Computed values

Calculations on a (11-20)-oriented surface of wurtzite InAs (P63mc) (film 4.3 angstroms in thickness) with DFT (LDA) yield a computed smallest direct gap of 1.653 eV. Measurements on InAs (wurtzite, P63mc) find a band gap of 0.48 eV (nanostructure, 10 K, polarized photocurrent spectroscopy).

Calculations on the (11-20) surface of GdY2N3 (P-3m1) (3.4 Å film) with DFT-PBEsol yield a largest spin moment on one atom of 6.773 μB.

Calculations on a (110)-oriented surface of 3C-SiC (F-43m) (9.3 Å film with H-terminated surfaces) with DFT-HSE06 yield a computed smallest direct gap of 2.984 eV. Experimentally, bulk SiC (cubic, F-43m) has a smallest direct gap of 6.0 eV (300 K).

Calculations on a sheet of MgCdCl4 (C2/m) (1 layer) with PET-OMAD-S+D3(BJ) (machine-learned potential) yield an energy of formation of -1.52 eV per atom.

With revPBE, we obtain for a (010)-oriented surface of Na2MnCl4 (Pbam) (film 18.1 angstroms in thickness) a largest spin moment on one atom of 4.660 μB.

Calculations on MnAu2Al (Fm-3m) with DFT-PBEsol yield a lattice constant a of 6.314 Å, a density of 12.56 g/cm³, a mean distance to the nearest neighbour of 2.734 Å and a shortest distance between two atoms of 2.734 Å. When it is measured, a = 6.36 Å (L21, 298 K).

With DFT-PBE, we obtain for the P_O defect (site 1 of 3) in KLaTi2O6 (Amm2) (doped with 16.7% phosphorus) a lattice constant a of 8.741 Å, a lattice constant b of 6.259 Å, a lattice constant c of 6.259 Å, a mean distance from the doped site to its 2 nearest neighbours of 2.646 Å and a change in volume per atom of 30.66 %.

Calculations on a (001)-oriented surface of WMo2Si6 (C222) (film 6.6 angstroms in thickness) with DFT-PBEsol yield a work function of 4.35 eV.